{"compound": "HfPtS2Se2", "system": "nanosheet, +3.2% in-plane biaxial strain", "method": "r2SCAN meta-GGA", "mean in-plane 2D stress (positive = tensile) [N/m]": 2.375}
{"compound": "MoSSe", "space_group": "P-6m2", "method": "DFT-LDA", "theoretical band gap [eV]": 0.70, "lab value": "MoSSe (Janus 1H monolayer, P3m1): optical gap 1.75 eV (monolayer, 77 K, photoluminescence)"}
{"compound": "C2HfSi", "space_group": "P3m1", "system": "+1.5% [1-100]/[0001] shear strain", "method": "DFT (PBE)", "energy relative to the unstrained structure [meV/atom]": 0.157, "shear stress τ [GPa]": 0.263}
{"compound": "Al11Ti3W2", "space_group": "P4mm", "system": "ε_[110] = -0.8%, uniaxial", "method": "EAM (force field)", "atomic volume [A^3/atom]": 16.9}
{"compound": "SnSi7", "space_group": "R3", "method": "r2SCAN meta-GGA", "atomic volume [A^3/atom]": 19.8}
{"compound": "CdI2-type titanium(IV) telluride", "method": "r2SCAN+rVV10", "atomic volume [A^3/atom]": 27.3, "lab value": "volume 26.76 Å³/atom (diffraction)"}
{"compound": "dicopper oxide", "space_group": "Pn-3m", "system": "ε_[110] = -1%, uniaxial", "method": "DFT (PBEsol)", "atomic volume [A^3/atom]": 12.8, "lab value": "unstrained Cu2O (Pn-3m): volume 12.97 Å³/atom (diffraction)"}
{"compound": "Pb3C2Ge", "space_group": "P3m1", "method": "WC", "remark": "doubtful: it includes the strain energy of another functional's geometry", "formation enthalpy [eV/atom]": 1.22}
{"compound": "ordered Hf0.75Ti0.25N", "space_group": "Pmm2", "system": "ε_[001] = -1.5%, uniaxial", "method": "r2SCAN meta-GGA", "largest Ti–ligand distance in the first coordination shell [angstrom]": 2.213, "average transverse strain [%]": 0.324}
{"compound": "spinel AlO4V2", "space_group": "Fd-3m", "method": "r2SCAN meta-GGA", "N(E) within ~0.4 eV of E_F [states/eV per atom]": 0.433, "DOS spin polarization near E_F [%]": 99.48, "highest spin moment of any atom [μ_B]": 2.247}
{"compound": "AgSbS2", "space_group": "Pmmm", "system": "+0.8% biaxial strain in the (001) plane", "method": "DFT (PBEsol)", "largest Sb–ligand distance in the first coordination shell [angstrom]": 2.692, "out-of-plane strain ε_⊥ for the (001) orientation [%]": -0.591}
{"compound": "hcp Cu", "space_group": "P63/mmc", "system": "+2.25% biaxial strain in the (10-10) plane", "method": "PW91", "N(E) within ~0.2 eV of E_F [states/eV per atom]": 0.324, "⟨v_F⟩ [10⁵ m/s]": 9.893}
{"compound": "lanthanum orthotantalate", "space_group": "P2/c", "system": "+1% strain along the [001] axis, no transverse cell relaxation", "method": "PET-OMat-S (machine-learned potential)", "remark": "without LO-TO splitting", "highest phonon wavenumber at q = 0 (without LO–TO splitting) [1/cm]": 762, "lab value": "unstrained LaTaO4 (P21/c): highest zone-centre phonon 832 cm⁻¹ (polycrystal, 97.5% dense, infrared reflectivity fit)"}
{"compound": "AlNO4", "space_group": "P21", "method": "MACE-MPA-0 (machine-learned potential)", "wavenumber of the lowest-lying optical phonon at the Brillouin zone centre (negative if imaginary) [1/cm]": 55.51}
{"compound": "Ge2BiSb3Se8", "space_group": "Cm", "method": "rev-vdW-DF2", "mean radius of the first coordination shell around the selenium site [angstrom]": 2.922}
{"compound": "CaMnN2", "space_group": "P63/mmc", "system": "spins antiparallel between neighbouring (0001) planes", "method": "DFT (PBE)", "D_calc [g/cm3]": 4.677, "average distance from each atom to its closest neighbor [angstrom]": 2.146}
{"compound": "CdFeOS", "space_group": "R3m", "system": "ε_[0001] = -0.5%, uniaxial", "method": "optB88-vdW", "⟨v_F⟩ [10⁵ m/s]": 1.801, "DOS spin polarization near E_F [%]": -56.90, "highest spin moment of any atom [μ_B]": 3.328}
{"compound": "RuAl", "space_group": "Pm-3m", "system": "on the lattice of NiAl", "method": "DFT-LDA", "average distance from each atom to its closest neighbor [angstrom]": 2.456, "average Ru-site bond length (8 nearest neighbors) [angstrom]": 2.456}
{"compound": "O6Pb2SnZr", "space_group": "P4mm", "system": "biaxially strained by +1% in the (110) plane, cell otherwise fixed", "method": "DFT (PBEsol)", "average distance from each atom to its closest neighbor [angstrom]": 2.150, "shortest center-to-vertex distance in the Pb coordination polyhedron [angstrom]": 2.542, "largest Pb–ligand distance in the first coordination shell [angstrom]": 2.583}
{"compound": "BaCOSi", "space_group": "P3m1", "method": "DFT (PBEsol)", "formation enthalpy [eV/atom]": 0.16}
{"compound": "AgBSi", "space_group": "P63/mmc", "method": "DFT (PBEsol)", "atomic volume [A^3/atom]": 13.7}
{"compound": "CrMnSe2", "space_group": "P-3m1", "method": "DFT (PBE)", "remark": "not the ground state", "atomic volume [A^3/atom]": 18.5}
{"compound": "rocksalt table salt", "method": "PBE+D4", "formation enthalpy [eV/atom]": -1.94, "lab value": "formation enthalpy -410.5 kJ/mol"}
{"compound": "Ba3F2Ni2O5", "space_group": "I4/mmm", "method": "PBE+U", "highest spin moment of any atom [μ_B]": 1.560}
{"compound": "Ag3Cu3Sn2", "space_group": "Pm", "system": "ε_[001] = -1%, uniaxial", "method": "r2SCAN meta-GGA", "N(E) within ~0.2 eV of E_F [states/eV per atom]": 0.246, "energy relative to the unstrained structure [meV/atom]": 0.198, "longitudinal stress in uniaxial tension (+) or compression (−) [GPa]": -0.434}
{"compound": "Pd7Al2Ga2", "space_group": "P-6m2", "method": "MACE-MPA-0 (machine-learned potential)", "wavenumber of the lowest-lying optical phonon at the Brillouin zone centre (negative if imaginary) [1/cm]": 21.74}
{"compound": "ordered Sr0.5Ca0.5F2", "space_group": "R-3m", "method": "PET-MAD-S 1.6 (machine-learned potential)", "atomic volume [A^3/atom]": 14.9}
{"compound": "rocksalt sodium fluoride", "space_group": "Fm-3m", "system": "ε_[110] = +1%, uniaxial", "method": "GW (G0W0 from PBE)", "theoretical band gap [eV]": 10.32, "lab value": "unstrained NaF (NaCl structure, Fm-3m): band gap 11.6 eV"}
{"compound": "As2In4NP", "space_group": "R3m", "method": "PET-OMat-S (machine-learned potential)", "remark": "without LO-TO splitting", "highest phonon wavenumber at q = 0 (without LO–TO splitting) [1/cm]": 474}
{"compound": "O6PbY2Zr", "space_group": "R32", "method": "DFT (PBEsol)", "hole conductivity effective mass (directional harmonic mean) [m_e]": 2.888}
{"compound": "La2CrVO6", "space_group": "P4/mmm", "method": "MACE-MPA-0 (machine-learned potential)", "remark": "without LO-TO splitting", "highest phonon wavenumber at q = 0 (without LO–TO splitting) [1/cm]": 614}
{"compound": "bismoclite (bismuthyl chloride)", "method": "r2SCAN+D3(BJ)", "average electron effective mass [m_e]": 0.37}